First-principles data

formula	symmetry	method	volume [Å³ per atom]	experiment
cinnabar-type HgTe	-	PBE	33.7	HgTe (F-43m): volume = 33.85 Å³/atom (diffraction)
W2MoSi6	C222, No. 21	r2SCAN	13.4	-
ordered ZrSi1.5Ge0.5	Pm, No. 6	PW91	17.4	-
Mg3Sc	Imm2	PBEsol	22.9	-
AlB2P3	Cmc21	PBE	14.4	-
ordered In0.4Ga0.2Al0.4As	R3m, No. 160	PET-OMAD-S+D3(BJ) (machine-learned potential)	24.2	-
AgPb4	Ccce, No. 68	PBEsol	28.1	-
Al4PSb2As	Pmm2	PET-OMAD-S (machine-learned potential)	25.1	-
Cu5Al	C2/m, No. 12	PBE	12.4	-
GeHfSiO6	P2, No. 3	SevenNet-l3i5 (machine-learned potential)	18.3	-
ordered Cs2Sb1.5AsP0.5	Cm, No. 8	PBE	46.8	-
TaAsP	C2/m, No. 12	PET-OMAD-S (machine-learned potential)	16.7	-
Ta	Im-3m, No. 229	PBEsol	17.7	volume = 18.06 Å³/atom (diffraction)
fluorite-type MgF2	-	MACE-MPA-0 (machine-learned potential)	10.2	MgF2 (P42/mnm): volume = 10.88 Å³/atom (diffraction)
thortveitite-type Cd2V2O7	-	r2SCAN	14.1	Cd2V2O7 (P-1): volume = 12.79 Å³/atom (296 K, diffraction)
HfZrGeTiO8	I-4, No. 82	PBEsol	10.4	-